Simulation summary

Crystal & Space group & System & lab value & Method & Remark & Result \\
\hline
trigonal AuSbAsCl & P3m1, #156 & pressurized to 6 GPa & - & LDA & - & density of states within about 0.4 eV of the Fermi energy 0.407 states/eV per atom \\
InAl2As3 & I-4m2 & - & - & GW (G₀W₀@PBEsol) & - & computed smallest direct gap 1.814 eV \\
hexagonal Eu$_{3}$Y$_{2}$Bi$_{3}$ & P6$_{3}$/mcm, #193 & - & - & PBE+U & - & largest atomic spin magnetic moment 6.830 μ_B \\
trigonal TaWS$_{2}$Se$_{2}$ & P3m1, #156 & (0001)-plane biaxial strain: +1.2% & - & PBE & - & density of states within about 0.2 eV of the Fermi energy 0.422 states/eV per atom \\
ScSn2 & Fd-3m & - & - & LAK & doubtful: it includes the strain energy of another functional's geometry & heat of formation 0.3 eV per atom \\
rock salt vanadium(IV) carbide & Fm-3m, #225 & (001)-plane biaxial strain: +2% & unstrained VC (NaCl type, Fm-3m): band gap = 0 eV (a metal, no gap) & PBEsol & - & computed band gap 0.0 eV \\
cubic LuCdSn & F-43m, #216 & - & - & PBE & - & V/N 27 Å³/atom \\
monoclinic PdNb$_{2}$S$_{3}$Se$_{3}$ & Cm, #8 & uniaxial [010] strain of +1.6%, laterally clamped & - & PBE+D3(BJ) & - & density of states within about 0.2 eV of the Fermi energy 0.168 states/eV per atom; E(ε) − E(0) 2.295 meV atom⁻¹; tension-positive uniaxial stress 2.595 GPa \\
rhombohedral Al$_{2}$PAs & R3m, #160 & - & - & WC & without LO-TO splitting & highest optical phonon frequency at Γ 422 cm-1 \\
hexagonal TiSiC$_{2}$ & P6$_{3}$mc, #186 & - & - & PBE & - & effective mass of electrons 0.38 m₀ \\
trigonal Nb$_{2}$SSe$_{2}$Te & P3m1, #156 & (0001)-plane biaxial strain: +1% & - & PBE+D3(BJ) & - & computed band gap 0.0 eV \\
trigonal elemental selenium & P3$_{1}$21, #152 & - & band gap = 1.8 eV (298 K) & PBE+D3(BJ) & - & computed band gap 0.5 eV \\
ζ′-Ag$_{2}$Ga & - & (0001)-plane biaxial strain: +0.5% & - & PBE & - & E(ε) − E(0) 0.368 meV atom⁻¹; average of the two in-plane principal stresses (tension taken as positive) 0.803 GPa \\
Li2NbOF5 & P31 & - & Li2NbOF5 (Li2ZrF6 type, P-31m): density = 3.8 g/cm³ (powder) & PBE & - & cell parameter a 5.037 angstrom; c 13.86 angstrom; crystal density 3.564 g/cm^3; avg. NN distance r$_{NN}$ 1.918 angstrom \\
tetragonal niobium monoarsenide & I4$_{1}$md, #109 & (001)-plane biaxial strain: +2% & unstrained NbAs (non-centrosymmetric body-centred tetragonal (NbAs type), I41md): highest zone-centre phonon = 268.2 cm⁻¹ (single crystal, 300 K, polarized micro-Raman) & PBEsol & without LO-TO splitting & highest optical phonon frequency at Γ 253 cm-1 \\
wurtzite ZnTe & P63mc & - & ZnTe (P63mc): band gap = 2.3 eV (nanostructure, micro-photoluminescence of single nanowires at room temperature) & PBE & - & computed smallest direct gap 1.243 eV \\
cubic Ta$_{4}$AlTe$_{8}$ & F-43m, #216 & - & - & RPBE & doubtful & density of states within about 0.4 eV of the Fermi energy 0.460 states/eV per atom \\
InGa2P2As & I-4m2 & - & - & PET-OMat-S (machine-learned potential) & - & C$_{44}$ 46.92 GPa \\
Mg3S2Se & I-4m2 & - & - & HSE06+D3(BJ) & - & computed smallest direct gap 4.041 eV \\
cubic FePdAgIn & F-43m, #216 & pressurized to 4 GPa & - & PBEsol & - & electronic DOS g(E$_{F}$) 0.698 states/eV per atom; ⟨v$_{F}$⟩ 3.928 10⁵ m/s; spin polarization near the Fermi level -54.22 %; largest atomic spin magnetic moment 2.982 μ_B \\
trigonal Hg$_{2}$SSe & P3m1, #156 & (0001)-plane biaxial strain: +2% & - & PBEsol & - & E(ε) − E(0) 5.802 meV atom⁻¹; average of the two in-plane principal stresses (tension taken as positive) 1.721 GPa \\
hexagonal TaNbIn$_{2}$Se$_{4}$ & P-6m2, #187 & pressurized to 3 GPa & - & PBEsol & - & (V − V$_{0}$)/V$_{0}$ -5.008 % \\
trigonal Hf$_{5}$S$_{2}$Se$_{8}$ & P-3m1, #164 & - & - & PBE+D3(BJ) & - & cell parameter a 3.696 angstrom; c 30.11 angstrom; crystal density 7.403 g/cm^3; avg. NN distance r$_{NN}$ 2.636 angstrom \\
tetragonal CoNiGeSi & P4mm, #99 & (100)-plane biaxial strain: +3% & - & PBEsol & - & density of states within about 0.2 eV of the Fermi energy 0.520 states/eV per atom; ⟨v$_{F}$⟩ 3.187 10⁵ m/s; E(ε) − E(0) 8.344 meV atom⁻¹; average of the two in-plane principal stresses (tension taken as positive) 3.487 GPa \\